{"formula": "NbVS4", "sg": "Cmmm", "case": "biaxially strained by +1% in the (001) plane", "xc": "MACE-MPA-0 (machine-learned potential)", "strain energy [meV/atom]": 1.768, "⟨σ∥⟩ (tension positive) [GPa]": 1.469}
{"formula": "ZnMgO2", "sg": "R3m", "case": "biaxially strained by -2.25% in the (10-10) plane", "xc": "AM05", "remark": "doubtful", "direction-averaged hole mass mh (harmonic mean) [m_e]": 0.723}
{"formula": "Zn2Mg5O7", "sg": "C2/m", "case": "uniaxially strained by +3% along [010]", "xc": "DFT (r2SCAN)", "a-axis lattice constant [Å]": 9.383, "b [Å]": 4.347, "cell parameter along the c axis [Å]": 6.621, "D_calc [g/cm³]": 4.524, "mean NN distance [Å]": 2.085, "shortest O–X distance (X in the first shell) [Å]": 2.079}
{"formula": "Mg2GeSiN4", "sg": "Pc", "xc": "DFT-LDA", "volume per atom [Å^3/atom]": 11}
{"formula": "HgIn", "sg": "P-6m2", "xc": "CHGNet 0.3.0 (machine-learned potential)", "volume per atom [Å^3/atom]": 27, "expt.": "HgIn (R-3m): volume 24.25 Å³/atom (diffraction)"}
{"formula": "AlGa3Zn2O8", "sg": "R-3m", "case": "biaxially strained by -0.75% in the (0001) plane", "xc": "DFT (PBEsol)", "a-axis lattice constant [Å]": 5.833, "cell parameter along the c axis [Å]": 14.35, "D_calc [g/cm³]": 5.829, "mean NN distance [Å]": 1.947, "shortest O–X distance (X in the first shell) [Å]": 1.928, "maximum first-shell O–neighbour separation r_max [Å]": 1.994}
{"formula": "SiGe5N8", "sg": "Pm", "case": "-1% uniaxial strain along [010]", "xc": "DFT (PBEsol)", "calculated smallest direct gap [eV]": 2.527}
{"formula": "AuScZn2", "sg": "Fm-3m", "xc": "DFT (PBEsol)", "volume per atom [Å^3/atom]": 16}
{"formula": "Ga4NPSb2", "sg": "R3m", "xc": "DFT (PBE)", "average DOS within approximately ±0.2 eV of the Fermi level [states/eV per atom]": 0.171}
{"formula": "B2 RuAl", "sg": "Pm-3m", "case": "+1.2% biaxial strain in the (001) plane", "xc": "MACE-MPA-0 (machine-learned potential)", "strain energy [meV/atom]": 4.795, "⟨σ∥⟩ (tension positive) [GPa]": 4.606}
{"formula": "NiSi2", "sg": "Fm-3m", "xc": "PW91", "average DOS within approximately ±0.2 eV of the Fermi level [states/eV per atom]": 0.295, "⟨vF⟩ [10⁵ m/s]": 6.732}
{"formula": "SnPbBa2O6", "sg": "Fm-3m", "case": "at 6 GPa", "xc": "hybrid DFT (HSE06)", "calculated smallest direct gap [eV]": 1.270}
{"formula": "HfTi3Si2Ge2", "sg": "Pm", "xc": "r2SCAN+rVV10", "average DOS within approximately ±0.2 eV of the Fermi level [states/eV per atom]": 0.280}
{"formula": "ZnCdSn2O4", "sg": "Pm", "xc": "DFT (PBEsol)", "conduction-band effective mass [m_e]": 0.51}
{"formula": "Nb2BiTaLi4O12", "sg": "R3", "xc": "r2SCAN+D3(BJ)", "calculated smallest direct gap [eV]": 2.634}
{"formula": "SnAsSe", "case": "isolated sheet", "xc": "DFT (PBEsol)", "E_vac − E_CBM [eV]": 4.1}
{"formula": "MgAg2Sc", "sg": "Fm-3m", "xc": "DFT (PBE)", "volume per atom [Å^3/atom]": 19}
{"formula": "barium calcium tungsten oxide", "sg": "I4/m", "case": "biaxially strained by +2.4% in the (110) plane", "xc": "DFT (PBE)", "conduction-band effective mass [m_e]": 0.89}
{"formula": "Cu2Co3", "sg": "Immm", "xc": "MEAM (force field)", "bulk modulus [GPa]": 169}
{"formula": "SiO2", "sg": "P6222", "case": "+1.6% biaxial strain in the (10-10) plane", "xc": "DFT (PBE)", "cell parameter along the c axis [Å]": 5.677, "D_calc [g/cm³]": 2.335, "mean NN distance [Å]": 1.629, "shortest Si–X distance (X in the first shell) [Å]": 1.627, "maximum first-shell Si–neighbour separation r_max [Å]": 1.634, "strain perpendicular to the (10-10) plane [%]": -1.631, "expt.": "unstrained SiO2 (high quartz (hexagonal), P6222): a = 5.01, c = 5.47 Å (high-temperature form); unstrained SiO2 (β-quartz, P6222): density 2.53 g/cm³ (high-temperature form)"}
{"formula": "NbAlCa2O6", "sg": "P4/mmm", "xc": "DFT (PBEsol)", "E_form [eV atom⁻¹]": -3.0}
{"formula": "CoRh2", "sg": "Fm-3m", "xc": "SevenNet-0 (machine-learned potential)", "bulk modulus [GPa]": 151}
{"formula": "AlGaAsSb", "sg": "R3m", "case": "biaxially strained by +3% in the (0001) plane", "xc": "DFT (PBEsol)", "calculated smallest direct gap [eV]": 0.290}
{"formula": "SnScLa", "sg": "I4/mmm", "xc": "DFT-LDA", "average DOS within approximately ±0.2 eV of the Fermi level [states/eV per atom]": 1.528}